Computed values

Compound  Space group  Case  Functional  Remark  Result  lab value
C  R-3m  sheet, 5 layers  r²SCAN+rVV10  -  mean NN distance 1.419 angstrom; geometric thickness (center to center of the outermost atoms) 13.82 angstrom; average interlayer spacing 3.455 angstrom  -
MgCdCaO3  C2/m  -  r²SCAN  -  Ca–neighbour distance averaged over the 4 closest atoms 2.258 angstrom  -
Al3GaSe2Te2  -  isolated sheet  GGA-PBEsol  -  mixing enthalpy ΔH_mix with respect to Al2TeSe and Ga2TeSe in the same 2D structure 9.738 meV atom⁻¹  -
Zr2HfTiGe4Si4  C2  -  r²SCAN  -  near-Fermi-level density of states (DOS, window half-width ≈ 0.4 eV) 0.319 states/eV per atom; ZrTiGe2Si2–ZrHfGe2Si2 mixing energy (C2 endmembers as reference) 0.539 meV atom⁻¹  -
MgF2  Imma  Bi substituting for Mg, 1 in 8  PBE+D4  -  net spin magnetization integrated over the cell 1 μB; max. atomic spin moment ms 0.996 μB  -
NbP  I41md  (110) surface, 8.2 Å film  r²SCAN  doubtful: so small a gap may close between the k-points  theoretical energy gap 0.08 eV  bulk NbP (I41md): band gap = 0 eV (a metal, no gap)
WMoO4  P-6m2  neutral W vacancy, 24-atom cell  PBE+D3(BJ)  -  average outward displacement of the defect's nearest neighbors 0.069 angstrom; maximum change in position of a host atom 0.119 angstrom  -
CdSSeZn  No. 156  neutral cadmium-on-sulfur antisite (Cd_S), 36-atom simulation cell  HSEsol  -  theoretical energy separation between the highest filled and lowest empty states 0.000 eV; net spin magnetization integrated over the cell 2 μB; max. atomic spin moment ms 0.193 μB  -
Ni3RuSi8  Pm-3m  -  PBE+rVV10L  doubtful: it includes the strain energy of another functional's geometry  NiSi2–RuSi2 mixing energy (Fm-3m endmembers as reference) -53.21 meV atom⁻¹  -
BiI2S2Sb  No. 26  isolated sheet, 1L nanosheet  PBE+D3(BJ)  -  VBM depth below vacuum 6.19 eV  -
Ga3InSSe3  No. 156  -  PBE+D3(BJ)  -  a-axis lattice constant 3.784 angstrom; lattice parameter c 16.05 angstrom  -
Hf2S3Se3Zr  No. 8  isolated sheet, layer count 3  HSE06@PBE  -  CBM depth below vacuum 4.76 eV  -
Zr2Si (dizirconium silicide)  No. 140  (101) surface plane, film thickness 10.3 Å  LDA  -  near-Fermi-level density of states (DOS, window half-width ≈ 0.2 eV) 0.807 states/eV per atom  -
Ge6PbSi  No. 38  -  SevenNet-0 (machine-learned potential)  -  VRH shear modulus G 11.07 GPa; aggregate Young's modulus Y (VRH) 30.80 GPa; largest normal-mode wavenumber at the simulation cell's Brillouin-zone center 315.4 cm-1; SiGe3–PbGe3 mixing energy (Cmcm endmembers as reference) 47.06 meV atom⁻¹; Poisson's ratio (Voigt–Reuss–Hill average) 0.391; polycrystalline longitudinal sound velocity 3.380 km s⁻¹  -
IrMn3  -  (0001) thin film, around 8 angstroms thick, outermost manganese swapped out for aluminum  GGA-PBE  -  theoretical energy gap 0.00 eV  -
IrO4W  No. 65  (100) surface plane, film thickness 9.8 Å  GGA-PBEsol  -  WF 5.47 eV  -